{"compound": "CuAl2-type diiron boride", "system": "pressurized to 8 GPa", "experiment": "Fe2B (I4/mcm) at ambient pressure: volume 9.24 Å³/atom (diffraction)", "method": "DFT (LDA)", "remark": "doubtful", "V/N [A^3/atom]": 8}
{"compound": "In3GaAl2N6", "space_group": "P3m1", "system": "-1.2% biaxial strain in the (0001) plane", "method": "AM05", "V/N [A^3/atom]": 13}
{"compound": "BaMg2As2O8", "space_group": "R-3", "system": "pressurized to 4.5 GPa", "method": "DFT (r2SCAN)", "V/N [A^3/atom]": 12}
{"compound": "Ca2Pt3Au3Al4", "space_group": "Cmmm", "method": "PET-OMAD-S (machine-learned potential)", "V/N [A^3/atom]": 18}